Computed values

Q: What does DFT-PBEsol give for B2 cobalt aluminide (+2% biaxial strain in the (001) plane)?
A: The calculated band gap is 0.0 eV.
In the lab, unstrained CoAl (Pm-3m) shows a band gap of 0 eV (metallic, no gap).

Q: What does DFT (r2SCAN) give for In5P3As2 (Cm) (+1.2% uniaxial strain along [010])?
A: The energy difference ΔE with respect to the unstrained lattice is 1.032 meV per atom and the σ_uniaxial (tensile > 0) is 1.022 GPa.

Task: estimate the DFT-PBEsol result for InGaPSb (P3m1) (+0.5% biaxial strain in the (0001) plane).
Answer: strain along the (0001) plane normal -0.223 %

Task: estimate the DFT-PBE result for RuCoSi₄ (R3̄m).
Answer: a-axis length 3.758 Å, cell length c 20.55 Å, mass density 5.398 g/cm³, mean distance to the closest neighbouring atom 2.324 Å, min. Co–1NN distance 2.272 Å and longest center-to-vertex distance in the Co coordination polyhedron 2.335 Å

Task: estimate the DFT-PBEsol result for In₃Pb (Cmmm).
Answer: bulk modulus K 45 GPa

Q: What does DFT-PBE give for Cs₂MnSnTe₄ (Fddd) (+2.4% uniaxial strain along [010])?
A: The a-axis length is 6.780 Å, the b-axis lattice constant is 16.22 Å, the cell length c is 26.01 Å, the mass density is 4.411 g/cm³, the mean distance to the closest neighbouring atom is 3.078 Å and the min. Cs–1NN distance is 3.982 Å.
As measured, Cs2MnSnTe4 (Fddd) has a = 6.819, b = 15.063, c = 25.967 Å (diffraction, on the paper's own axes).

Q: What does DFT-PBEsol give for Sn5GeSi4 (R3m)?
A: The volume per atom is 27 Å³/atom.

Q: What does DFT (r2SCAN) give for half-Heusler TaFeSb (F-43m)?
A: The min. optical phonon freq. at Γ (imag. as negative) is 181.8 cm^-1.